Within r2SCAN+rVV10, vanadium(IV) selenide [P-3m1] is found to have a density of states within about 0.2 eV of the Fermi level of 0.429 states/eV per atom, a spin polarisation near the Fermi level of 47.16 % and a largest spin moment on one atom of 1.181 μB.

Ga2NiPt [P4/mmm] was studied in r2SCAN, where its density of states within about 0.2 eV of the Fermi level equals 0.440 states/eV per atom and its mean Fermi velocity equals 6.877 10⁵ m/s.

Within PBE, Cd4Hg3SeTe6 [Cm] (remark: doubtful: it includes the strain energy of another functional's geometry) is found to have a formation energy of -0.35 eV/atom.

Within LDA, MoHfN2 [P-6m2] (in the HfZrN2 lattice) (remark: doubtful) is found to have a mean Fermi velocity of 3.315 10⁵ m/s.

Within PET-OMAD-S (machine-learned potential), Ni2NCl [P-4m2] is found to have a bulk modulus of 95 GPa.

ordered AlAs0.5Sb0.5 [P3m1] was studied in r2SCAN (remark: doubtful: it includes the strain energy of another functional's geometry), where its formation energy equals -0.41 eV/atom.

Ga2PAs [Pmn21] (+1% biaxial strain in the (001) plane) was studied in r2SCAN, where its longest distance from Ga to its first shell of neighbours equals 2.460 Å and its strain normal to the (001) plane equals -0.855 %.

Cu6SeS5 [P3m1] (at 1.5 GPa) was studied in r2SCAN, where its volume equals 16.9 Å³/atom.

AlFeLa2O6 [Fm-3m] was studied in r2SCAN+rVV10, where its largest spin moment on one atom equals 3.898 μB.

ordered CdS0.75Se0.25 [Cm] ((001) biaxial strain, ε = -3%) was studied in HSE06@PBE, where its calculated band gap equals 1.67 eV.

Within PBEsol, Al2YLaO6 [I-42m] is found to have a formation energy of -3.38 eV/atom.

Within PBE+U, WCr6Ba4O16 [Fmm2] is found to have a magnetic moment of 0.00 μB/atom.

ZnPbS2 [R3m] was studied in PBE, where its hole mass (harmonic mean over directions) equals 0.562 m_e.

rock-salt CsCl [Fm-3m] (at 3 GPa) was studied in PBEsol, where its lattice constant a equals 6.587 Å, its density equals 3.914 g/cm³, its mean distance to the nearest neighbour equals 3.293 Å, its shortest distance from Cl to its first shell of neighbours equals 3.293 Å, its longest distance from Cl to its first shell of neighbours equals 3.293 Å and its change in volume equals -13.04 %. Experimentally, CsCl (halite type, Fm-3m) at ambient pressure has a density of 3.23 g/cm³ (high-temperature phase). Experimentally, CsCl (rock-salt, Fm-3m) at ambient pressure has a = 7.1 Å (high-temperature phase, above 445 C).

Within HSE06@PBE, a two-dimensional crystal of dithallium oxide (biaxial in-plane strain ε = +1.5%) is found to have an electron affinity of 3.73 eV.

SnSi5 [I-4m2] was studied in PET-MAD-S 1.6 (machine-learned potential) (remark: without LO-TO splitting), where its highest zone-center phonon equals 484 cm-1.

Within SevenNet-l3i5 (machine-learned potential), HgAg2SiO4 [Pc] (remark: without LO-TO splitting) is found to have a highest zone-center phonon of 824 cm-1.

cadmium dichloride [P-3m1] was studied in rev-vdW-DF2, where its density equals 4.071 g/cm³, its mean distance to the nearest neighbour equals 2.657 Å, its lattice constant a equals 3.858 Å, its lattice constant c equals 5.801 Å and its mean distance from the Cd site to its 6 nearest neighbours equals 2.657 Å. Experiment gives CdCl2 (R-3m) a density of 4.05 g/cm³ (given as relative density).

Mn3Hg2O8 [C2/m] was studied in PBE (remark: doubtful), where its hole mass (harmonic mean over directions) equals 4.483 m_e.

PdPtSe4 [P2_1/c] (external pressure of 1 GPa) was studied in rev-vdW-DF2, where its longest distance from Se to its first shell of neighbours equals 2.502 Å and its change in volume equals -6.214 %.

Within PBE+D3, In3P2As [P3m1] ((0001) biaxial strain, ε = -1%) is found to have a volume of 26.5 Å³/atom.

Within PBEsol, VNdO3 [Pm-3m] (external pressure of 1.5 GPa) is found to have a volume of 10.9 Å³/atom. Experiment gives VNdO3 (Pm-3m) at ambient pressure a volume of 11.77 Å³/atom (diffraction).

MoSSe [P6_3mc] ((0001) biaxial strain, ε = +2.4%) was studied in PBE0, where its calculated band gap equals 1.79 eV. In the lab, MoSSe (P3m1) shows a band gap of 1.96 eV (film, 1 layer, 13 K, scanning tunnelling spectroscopy).

Within PET-OMat-S (machine-learned potential), a two-dimensional crystal of BiSbSeTe2 (remark: without LO-TO splitting) is found to have a highest zone-center phonon of 175 cm-1.